{"formula": "Bi2CrAlO6", "sg": "No. 146", "xc": "DFT-HSE06", "net magnetic moment μ [Bohr magnetons per atom]": 0.3}
{"formula": "LaMnFeSn2", "sg": "No. 119", "xc": "DFT-PBEsol", "remark": "not the ground state", "net magnetic moment μ [Bohr magnetons per atom]": 1.1}
{"formula": "CoNi5", "sg": "No. 123", "xc": "HSEsol", "net magnetic moment μ [Bohr magnetons per atom]": 1.0}
{"formula": "ScRuCo2C", "sg": "No. 123", "xc": "TASK", "net magnetic moment μ [Bohr magnetons per atom]": 0.3}
{"formula": "NaBVO4", "sg": "I-4", "xc": "DFT-HSE06", "net magnetic moment μ [Bohr magnetons per atom]": 0.1}
{"formula": "NbCoNiAl", "sg": "No. 216", "case": "P = 3 GPa", "xc": "DFT-r2SCAN", "net magnetic moment μ [Bohr magnetons per atom]": 0.4}
{"formula": "FePtNi2", "sg": "No. 22", "xc": "r2SCAN+rVV10", "net magnetic moment μ [Bohr magnetons per atom]": 1.2}
{"formula": "Cu2InCoSe4", "sg": "No. 121", "xc": "r2SCAN+rVV10", "net magnetic moment μ [Bohr magnetons per atom]": 0.3}
{"formula": "TiMnRhGe", "sg": "No. 216", "case": "constrained to the TiMnRhSn lattice", "xc": "DFT-PBEsol", "net magnetic moment μ [Bohr magnetons per atom]": 0.0}
{"formula": "LuDyO4", "sg": "No. 8", "xc": "DFT-HSE06", "net magnetic moment μ [Bohr magnetons per atom]": 0.8}
{"formula": "Cu2MnZrSe4", "sg": "No. 42", "xc": "DFT-r2SCAN", "net magnetic moment μ [Bohr magnetons per atom]": 0.0}
{"formula": "Cr3Co4Zn", "sg": "No. 166", "xc": "DFT (LDA)", "net magnetic moment μ [Bohr magnetons per atom]": 1.0}
{"formula": "γ′-trinickel aluminide", "xc": "DFT-PBEsol", "net magnetic moment μ [Bohr magnetons per atom]": 0.2, "experimental value": "saturation moment per atom 0.0563 μB (magnetization measurement)"}
{"formula": "ScPdNiGa", "sg": "F-43m", "case": "on the lattice of TiPdNiGa", "xc": "DFT-r2SCAN", "net magnetic moment μ [Bohr magnetons per atom]": 0.0}
{"formula": "CoPdAu2In", "sg": "No. 156", "xc": "DFT (LDA)", "remark": "not the ground state", "net magnetic moment μ [Bohr magnetons per atom]": 0.4}
{"formula": "NbCoGa2", "sg": "P4/mmm", "case": "-2% uniaxial strain along [100]", "xc": "DFT-PBEsol", "net magnetic moment μ [Bohr magnetons per atom]": 0.1}
{"formula": "AcCuTeO6", "sg": "P312", "case": "+1.2% shear strain between [11-20] and [0001]", "xc": "PBEsol0", "net magnetic moment μ [Bohr magnetons per atom]": 0.2}
{"formula": "Heusler Co2MnGa", "case": "-1% biaxial strain parallel to (111)", "xc": "vdW-DF-cx", "net magnetic moment μ [Bohr magnetons per atom]": 1.0, "experimental value": "unstrained Co2MnGa (L21 full Heusler (Cu2MnAl type), Fm-3m): saturation moment per atom 1.012 μB (magnetometry)"}
{"formula": "NbPt2Ni", "sg": "No. 12", "xc": "DFT-PBEsol", "net magnetic moment μ [Bohr magnetons per atom]": 0.0}
{"formula": "MnRu2Al", "sg": "No. 166", "xc": "AM05", "net magnetic moment μ [Bohr magnetons per atom]": 0.0}
{"formula": "EuMgZnAl", "sg": "F-43m", "case": "at 1.5 GPa", "xc": "PBEsol+SOC", "net magnetic moment μ [Bohr magnetons per atom]": 1.7}
{"formula": "NbV3Au4", "sg": "No. 139", "xc": "DFT-r2SCAN", "net magnetic moment μ [Bohr magnetons per atom]": 0.7}
{"formula": "LaCoSb2", "sg": "No. 129", "xc": "DFT-PBEsol", "net magnetic moment μ [Bohr magnetons per atom]": 0.2}
{"formula": "RuSF", "sg": "No. 156", "xc": "DFT (LDA)", "net magnetic moment μ [Bohr magnetons per atom]": 0.1}